Simulation summary

Compound & Symmetry & Case & experiment & Theory & Remark & Result \\
\hline
Al₂Ti & Cmmm, no. 65 & - & volume 16.09 Å³/atom (diffraction) & PET-OMat-S (machine-learned potential) & - & mean atomic volume 15.9 Å³/atom \\
Ge₄Hf₃Ru₄ & Immm, no. 71 & - & - & DFT (r2SCAN) & - & mean atomic volume 16.2 Å³/atom \\
GaN₄Sn₈ & I4/m, no. 87 & - & - & DFT (r2SCAN) & - & N(E) within ~0.4 eV of E_F 0.307 states/eV per atom \\
Ag₃Al₄Ir₆Rh₃ & Cm, no. 8 & - & - & DFT (PBEsol) & - & first-shell ⟨d⟩ at the Ir site 2.751 angstrom \\
CoNi3GeSi3 & R3 & - & - & r2SCAN+rVV10 & - & N(E) within ~0.2 eV of E_F 0.303 states/eV per atom \\
GeRe₈ & I4/mmm, no. 139 & - & - & SevenNet-0 (machine-learned potential) & - & lowest q = 0 optical phonon frequency ν_opt (minus sign if imaginary) -33.51 1/cm \\
CNSc₂Y₆ & P4/mmm, no. 123 & at the lattice parameters of Y₆Ga₂CN & - & hybrid DFT (HSE06) & - & N(E) within ~0.2 eV of E_F 0.827 states/eV per atom \\
C₂Cr₃MoNb & Cm, no. 8 & -1% [001] uniaxial strain & - & DFT (r2SCAN) & - & lattice parameter along the a axis 8.553 angstrom; unit-cell parameter b 2.930 angstrom; cell length c 6.569 angstrom; density 8.188 g/cm³; mean nearest-neighbor separation 2.128 angstrom; minimum first-shell distance around Cr 2.035 angstrom \\
AsFeO₆Sr₂ & I4/m, no. 87 & (101)-layered antiferromagnetic order & - & hybrid DFT (HSE06) & - & computed bandgap 3.29 eV \\
Zn2SiO4 & I-42d & -2% uniaxial strain along [001] & unstrained Zn2SiO4 (willemite, R-3): refractive index 1.69 (at 589 nm, single value listed), size of the birefringence 0.03 (at 589 nm) & DFT (PBEsol) & - & lowest q = 0 optical phonon frequency ν_opt (minus sign if imaginary) 103.7 1/cm; average ε_∞ 3.482; isotropically averaged refractive index n(λ → ∞) 1.866; optical birefringence (extraordinary minus ordinary) -0.035 \\
AuPb₂Pt & P3̄m1, no. 164 & - & - & hybrid DFT (HSE06) & - & heat of formation -0.20 eV per atom \\
AsLi₃O₄ & P4̄3n, no. 218 & - & - & DFT (r2SCAN) & - & hole conductivity effective mass (directional harmonic mean) 1.772 mₑ; median optical excitation energy 10.86 eV \\
ordered Ga₀.₅Al₀.₅As & P4̄m2, no. 115 & +5.4% [100]/[001] shear strain & - & DFT-LDA & doubtful & electron effective mass m* 0.07 mₑ \\
ordered Mg₀.₈Hg₀.₂Se & R3̄m, no. 166 & - & - & PET-MAD-S 1.6 (machine-learned potential) & - & mean atomic volume 21.3 Å³/atom \\
YbIn & Pm-3m & - & - & DFT (r2SCAN) & doubtful & average Fermi velocity 2.007 10⁵ m/s \\
Fe₃NiPt₂ & C2/m, no. 12 & pressurized to 3 GPa & - & DFT (r2SCAN) & - & N(E) within ~0.2 eV of E_F 0.556 states/eV per atom; spin polarization near E_F -49.26 %; largest atomic spin magnetic moment 3.163 Bohr magnetons \\